We ran HSE06@PBE on a free-standing 2D crystal of BiSbTe3 (+0.75% biaxial strain in its plane) and found that its calculated band-gap energy is 1.2 eV.
In experiments on unstrained Co (Fm-3m), the volume is 11.17 Å³/atom (diffraction). When face-centered cubic Co (+1.2% biaxial strain in the (001) plane) is calculated with r²SCAN, the volume per atom is 11 Å3/atom.
When hexagonal IrRu (P-6m2) (-3% biaxial strain in the (0001) plane, other dimensions held) is calculated with GGA-PBE, the D(E) averaged from about 0.2 eV below to about 0.2 eV above EF is 0.866 states/eV per atom, the mean Fermi speed is 5.854 10⁵ m/s, the energy relative to the unstrained structure is 71.95 meV per atom and the average in-plane stress (tensile positive) is -29.73 GPa.
When orthorhombic AlCu2Co (Immm) (+1.5% biaxial strain in the (001) plane) is calculated with GGA-PBEsol, the distance from Cu to its farthest first-shell neighbor is 2.897 Å and the ε⊥ (normal to the (001) plane) is -0.946 %.
When rhombohedral NiFe5 (R-3m) (+1.6% biaxial strain in the (11-20) plane) is calculated with MEAM (force field), the volume per atom is 14 Å3/atom.
When Cd4MnS5 (R3m) (-3% biaxial strain in the (0001) plane) is calculated with LDA, the volume per atom is 22 Å3/atom.
Measurements on CoSi2 (Fm-3m) find a volume of 12.87 Å³/atom (diffraction). We ran WC on fluorite-type CoSi2 (Fm-3m) and found that its volume per atom is 13 Å3/atom.
When tetragonal ZnCdMg2O4 (P4/mmm) (+2% biaxial strain in the (110) plane, other dimensions held) is calculated with HSE06@PBE, the calculated band-gap energy is 1.7 eV.
When orthorhombic Ni2CoFeB2 (Fmm2) (+0.75% shear strain between [100] and [010]) is calculated with LDA, the D(E) averaged from about 0.2 eV below to about 0.2 eV above EF is 0.874 states/eV per atom, the spin polarisation near the Fermi level is -40.51 % and the max. atomic spin moment ms is 2.224 μ_B.
When orthorhombic Ti2ZrNbO8 (Imm2) is calculated with GGA-PBEsol, the magnetic moment is 0.1 μ_B/atom.
We ran LDA on monoclinic Al3Y2B3N8 (Pm) (remark: doubtful: it includes the strain energy of another functional's geometry) and found that its formation enthalpy is -1.3 eV atom⁻¹.
When cubic BiK3 is calculated with SCAN (remark: without LO-TO splitting), the highest optical phonon frequency at Γ is 108 cm^-1.
We ran LDA on trigonal W2Nb2SSe7 (P3m1) (at 2 GPa) and found that its D(E) averaged from about 0.4 eV below to about 0.4 eV above EF is 0.389 states/eV per atom.
When double perovskite NbYBa2O6 (-4.5% uniaxial strain along [111], other dimensions held) is calculated with GGA-PBEsol, the directionally averaged hole effective mass (harmonic mean) is 1.334 m0 and the tension-positive uniaxial stress is -12.16 GPa.
In experiments on SnS2 (P63mc), the band gap is 2.22 eV (4-layer polytype, optical absorption). When 4H-SnS2 (P63mc) is calculated with GW (G₀W₀@LDA), the calculated band-gap energy is 1.9 eV.
When PbSi4C3Ge2 (P3m1) is calculated with MACE-MPA-0 (machine-learned potential), the volume per atom is 16 Å3/atom.
When tetragonal HfSiSe (P4/nmm) (+2% biaxial strain in the (001) plane, other dimensions held) is calculated with GGA-PBEsol, the average distance from each atom to its closest neighbor is 2.712 Å, the d_min(Se–first shell) is 2.774 Å and the distance from Se to its farthest first-shell neighbor is 3.256 Å.
We ran GGA-PBEsol on monoclinic AlIn4SbPAs5 (Cm) and found that its density is 5.112 g/cm³, its average distance from each atom to its closest neighbor is 2.554 Å, its lattice constant a is 19.12 Å, its cell parameter along the b axis is 4.217 Å, its unit-cell edge length c is 8.566 Å and its cell angle beta (conventional cell) is 107.5 degrees.
We ran r²SCAN on orthorhombic Cr2Ti2BaO9 (Pmmn) and found that its magnetic moment is 0.3 μ_B/atom.
When Sc5AlN6 (R3) is calculated with HSEsol, the calculated band-gap energy is 1.8 eV.
When MgZn2O3 (P-3m1) (at 6 GPa) is calculated with PBE+D4 (remark: without LO-TO splitting), the highest optical phonon frequency at Γ is 578 cm^-1.
When Ru2GeSi (P21) (+1% biaxial strain in the (001) plane) is calculated with PET-OMat-S (machine-learned potential), the lowest zone-center optical phonon frequency (negative if imaginary) is 119.6 cm^-1.
When trigonal InTe2 (P-3m1) (-1% biaxial strain in the (001) plane) is calculated with GGA-PBE, the lattice constant a is 4.339 Å, the unit-cell edge length c is 5.619 Å, the density is 6.707 g/cm³, the average distance from each atom to its closest neighbor is 3.012 Å, the d_min(In–first shell) is 3.012 Å and the distance from In to its farthest first-shell neighbor is 3.012 Å.
When tetragonal PbCu6Sb (P4/mmm) (on the lattice of Ni6PbSb) is calculated with GGA-PBE, the D(E) averaged from about 0.2 eV below to about 0.2 eV above EF is 0.268 states/eV per atom.